Computed values

Q: What does DFT (PBEsol) give for MgCd3S3Se (P3m1) (+2.4% biaxial strain in the (0001) plane) (remark: doubtful)?
A: The static relative permittivity is 9.5.

Q: What does DFT (r2SCAN) give for Na2HgTe2 (P21/m) (with the lattice vectors of In2HgTe2) (remark: without LO-TO splitting)?
A: The top zone-centre optical mode is 178 cm⁻¹.

Q: What does r²SCAN+rVV10 give for ZrVSe3Te (P3m1)?
A: The atomic volume is 24.7 Å³/atom.

Q: What does hybrid DFT (HSE06) give for CsRb2Ir3S6 (Cm) ((001)-plane biaxial strain: +1%)?
A: The atomic volume is 21.8 Å³/atom.

Task: estimate the DFT (r2SCAN) result for InGa5AlSb7 (R3m).
Answer: theoretical energy band gap 0.23 eV

Q: What does DFT (PBEsol) give for ZnInAlTe4 (I-4)?
A: The single-crystal elastic constant C13 is 24.62 GPa, the single-crystal elastic constant C33 is 45.54 GPa, the single-crystal elastic constant C44 is 25.75 GPa, the VRH Poisson's ratio is 0.255, the longitudinal wave speed c_L in a polycrystal is 3.181 km/s and the polycrystalline transverse sound velocity is 1.825 km/s.

Task: estimate the DFT (r2SCAN) result for W2Al2SO7 (Imm2).
Answer: E_f -2.21 eV/atom

Task: estimate the r²SCAN+D3(BJ)+SOC result for cesium zirconium chloride (P-3m1) (under uniaxial strain of +0.5% in the [1-100] direction).
Answer: ΔE vs. the undeformed cell 0.066 meV per atom and uniaxial normal stress (compression negative) 0.139 GPa

Task: estimate the DFT (PBEsol) result for CrMn2Ru (Fm-3m) (with the lattice vectors of CrMn2Ni) (remark: doubtful).
Answer: density of states within about 0.2 eV of the Fermi energy 1.165 states/eV per atom, Fermi velocity averaged over the Fermi surface 2.288 10⁵ m/s, spin polarisation in the vicinity of the Fermi level 65.46 % and highest spin magnetic moment among all atomic sites 2.176 Bohr magnetons

Q: What does DFT (PBEsol) give for NbAu6Ga (P4/mmm) (remark: without LO-TO splitting)?
A: The top zone-centre optical mode is 160 cm⁻¹.

Q: What does DFT (PBEsol) give for Ba4PCl5 (Immm) (remark: doubtful)?
A: The harmonic mean of the directional hole effective masses is 2.320 m_e.

Q: What does DFT (PBEsol) give for Ti2MoC (C2/m)?
A: The VRH Poisson's ratio is 0.409, the longitudinal wave speed c_L in a polycrystal is 6.187 km/s, the polycrystalline transverse sound velocity is 2.423 km/s and the Debye characteristic temperature from elastic data is 348.5 K.

Q: What does DFT (PBEsol) give for ZrNiCuSi2 (I-4m2) (under uniaxial strain of -1.2% in the [100] direction) (remark: without LO-TO splitting)?
A: The top zone-centre optical mode is 514 cm⁻¹.

Task: estimate the DFT (LDA) result for Co2AuIn (P4/mmm).
Answer: density of states within about 0.2 eV of the Fermi energy 1.123 states/eV per atom, Fermi velocity averaged over the Fermi surface 2.051 10⁵ m/s, spin polarisation in the vicinity of the Fermi level -66.72 % and highest spin magnetic moment among all atomic sites 0.894 Bohr magnetons

Measurements on NbO2 (I41/a) find a volume of 11.71 Å³/atom (diffraction).
Task: estimate the PET-OMAD-S (machine-learned potential) result for niobium dioxide (C2/m).
Answer: atomic volume 13.1 Å³/atom

Q: What does PET-OMat-S (machine-learned potential) give for Zr5TaAu2 (P-4m2)?
A: The Hill-averaged shear modulus G_H is 57.21 GPa, the VRH Young's modulus is 148.7 GPa, the single-crystal elastic constant C11 is 239.1 GPa, the single-crystal elastic constant C12 is 62.84 GPa, the single-crystal elastic constant C13 is 63.39 GPa and the single-crystal elastic constant C33 is 254.6 GPa.